Simulation summary

Task: estimate the RPBE result for Li₂SiO₃ (Cmc2₁, no. 36).
Answer: volume 11 Å³/atom
Experiment gives it a volume of 9.84 Å³/atom (diffraction).

Q: What does G0W0@PBE give for hexagonal Na₃Sb (structure from r2SCAN with the rVV10 vdW correction)?
A: The computed band gap is 1.2 eV.
In experiments on it, the band gap is 1.1 eV (hexagonal, Na3As type, n-type).

Task: estimate the revPBE+D3 result for SrCu₂O₂ (I4₁/amd, no. 141).
Answer: formation energy -1.3 eV/atom

Q: What does DFT (PBE) give for Y2C electride (R-3m)?
A: The lattice constant a is 3.609 Å and the lattice constant c is 18.385 Å.
Measurements on it find a = 3.617, c = 17.96 Å (anti-CdCl2 type).